{"compound": "Ba3La4O9", "space_group": "R3", "method": "derived from the RPA on the volume (on r2SCAN's orbitals)", "ρ_RPA [g/cm3]": 5.86}
{"compound": "barium zinc fluoride", "space_group": "Cmc2_1", "method": "r2SCAN", "rigidity modulus [GPa]": 27, "elastic modulus (E) [GPa]": 72}
{"compound": "beryl (Be3Al2Si6O18)", "measured": "bulk modulus 170 GPa (beryl, single crystal, isothermal, single-crystal XRD compression)", "method": "r2SCAN", "bulk modulus K [GPa]": 186}
{"compound": "Cr3Si-type Ti3Pt", "method": "r2SCAN", "crystal density [g/cm3]": 8.82, "crystal binding energy relative to isolated atoms [eV per atom]": 5.63, "density of states at the Fermi energy [per eV per atom]": 0.712}
{"compound": "HfNb2Mo", "space_group": "Immm", "system": "(010) surface plane", "method": "r2SCAN", "specific surface energy [J/m2]": 2.27}
{"compound": "lithium calcium borate", "space_group": "Pbca", "measured": "volume 10.30 Å³/atom (diffraction)", "method": "r2SCAN", "V/N [Å³/atom]": 10.3}
{"compound": "CaTi2SnO6", "space_group": "Amm2", "system": "(001) surface", "method": "r2SCAN", "remark": "may be polar", "specific surface energy [J/m2]": 1.07}
{"compound": "Rb2LiVS4", "space_group": "Fddd", "method": "HSE06", "calculated minimum direct band gap [eV]": 2.62}
{"compound": "ThOs2Ge2", "space_group": "I4/mmm", "method": "r2SCAN", "V/N [Å³/atom]": 18.4}
{"compound": "AlGeTe", "space_group": "R-3m", "method": "r2SCAN", "crystal density [g/cm3]": 4.33, "E_compound − E_competing phases [meV/atom]": -39, "crystal binding energy relative to isolated atoms [eV per atom]": 3.60}
{"compound": "CrTi3S6", "space_group": "R-3", "method": "PBEsol+DMFT at 600 K with a fixed double counting, paramagnetic", "DMFT gap in the paramagnetic phase [eV]": 0.0, "largest unscreened (instantaneous) local moment along one axis within DMFT [μB]": 3.71, "maximum persistent local magnetic moment along one axis in the paramagnetic state (DMFT) [μB]": 3.50}
{"compound": "YFe2Ga", "space_group": "Pmma", "method": "r2SCAN", "formation energy per atom [eV per atom]": -0.29}